Computed values

crystal, symmetry, case, functional, remark, result, expt.
rhombohedral BaTiO₃, #160, uniaxial [0001] strain of -1%, PET-OMat-S (machine-learned potential), -, volume 13 Å³ per atom, unstrained BaTiO3 (R3m): volume 12.83 Å³/atom (diffraction)
FePb₂TaO₆, #51, -, PBEsol, not the ground state, formation energy -1.8 eV per atom, -
ordered MgSe₀.₄Te₀.₆, #8, -, PBEsol, doubtful, hole mass (harmonic mean over directions) 0.469 m_e, -
CdHg₅Te₆, #5, -, LDA, -, lowest optical phonon at the zone centre (negative if imaginary) 18.03 cm⁻¹, -
skutterudite LaRu₄P₁₂, -, (111)-plane biaxial strain: -0.8%, r2SCAN, -, lattice constant a 8.049 Å; density 5.828 g/cm³; mean distance to the nearest neighbour 2.342 Å; shortest distance from P to its first shell of neighbours 2.276 Å; longest distance from P to its first shell of neighbours 2.363 Å; strain normal to the (111) plane 0.489 %, "LaRu4P12 (filled skutterudite, Im-3): a = 8.06 Å (high-pressure synthesis)"
AlPO4, P63mc, +1.2% biaxial strain in the (0001) plane, PBE, -, volume 18 Å³ per atom, "unstrained AlPO4 (P3221): volume 12.88 Å³/atom (298 K, diffraction)"
ordered In₀.₆₂₅Ga₀.₃₇₅Se, #156, -, r²SCAN+D3(BJ), -, hole mass (harmonic mean over directions) 0.242 m_e, -
HfZrGeO6, P3m1, -, PBE, -, volume 11 Å³ per atom, -
PtNiGa₂, #123, (001)-plane biaxial strain: +1.2%, PBEsol, -, computed band gap 0.0 eV, -
InAlGaP₃, #8, -, PET-MAD-S 1.6 (machine-learned potential), -, formation energy -0.5 eV per atom, -
Ni₂PI, #31, -, SevenNet-l3i5 (machine-learned potential), -, bulk modulus 73 GPa, -
Zr₂AlC MAX phase, #194, uniaxial [0001] strain of +1%, r2SCAN, -, mean transverse strain -0.184 %, -
SiC, #156, -, RPBE, -, computed smallest direct gap 2.919 eV, "SiC (cubic, F-43m): smallest direct gap 6.0 eV (300 K)"
Li₂Ni₃NbO₈, #186, (0001)-plane biaxial strain: -3%, PBE, -, strain normal to the (0001) plane 2.650 %, -
Y₆ScGaN₈, #10, -, LAK, doubtful: it includes the strain energy of another functional's geometry, formation energy -1.6 eV per atom, -
CsKHCl, #99, uniaxial [001] strain of -1.2%, optB88-vdW, -, mean electron effective mass 0.83 electron masses, -
CsLaVO4, P4/nmm, -, r2SCAN, -, "computed gap between filled and empty bands at the mesh's k-points, which can be wider than the band gap (0 if under 0.1 eV) 0.96 eV", -
Cu₂GaAlO₄, #164, -, PBEsol+D3, -, volume 10 Å³ per atom, -
Cd2MnSeTe2, Imm2, -2% biaxial strain in the (001) plane, r2SCAN, -, largest spin moment on one atom 4.290 μB, -
ordered W₀.₇₅Mo₀.₂₅O₃, #25, uniaxial [001] strain of -1.5%, HSE06@PBE, -, computed smallest direct gap 2.008 eV, -
La₂MoN₂O₂, #187, under an applied pressure of 6 GPa, SevenNet-0 (machine-learned potential), -, volume 15 Å³ per atom, -
Cs₂SnGeBr₆, #83, -, LDA, doubtful: the gap is so narrow that the bands may be inverted, mean electron effective mass 0.07 electron masses, -
Mg₂ZnO₃, #139, (001)-plane biaxial strain: -0.75%, HSE06, -, computed smallest direct gap 5.211 eV, -
Pb₂Se₂VO₈Cl, #4, [010]–[100] shear strain: +0.75%, r2SCAN, -, mean distance to the nearest neighbour 1.905 Å; shortest distance from O to its first shell of neighbours 1.636 Å; longest distance from O to its first shell of neighbours 1.974 Å, -
PdAuSn2, P-3m1, -, PBE, -, volume 22 Å³ per atom, -
B1 MgO, -, -, GW (G0W0 from PBE), -, computed smallest direct gap 7.342 eV, band gap 7.8 eV (magnesia)
ZnCdGa₄O₈, #216, -, HSE06@PBE, -, computed smallest direct gap 3.598 eV, -
ZrSSe, -, sheet, PBEsol, doubtful, ionization potential 5.7 eV, -
4H-ZnS, -, -, PBEsol, -, volume 19 Å³ per atom, "volume 19.81 Å³/atom (4-layer polytype, diffraction)"
Rb₃Sb, #225, under an applied pressure of 2 GPa, r2SCAN, -, computed band gap 1.5 eV, "Rb3Sb (β, Fm-3m) at ambient pressure: band gap 1.0 eV"
Co₆ZrSnGe₅, #187, -, PET-OMat-S (machine-learned potential), -, elastic constant C44 64.35 GPa, -
TaV₂CN₂, #38, in the TaW₂CN₂ lattice, PBE, -, mean distance to the nearest neighbour 2.203 Å; mean distance from the V site to its 6 nearest neighbours 2.203 Å, -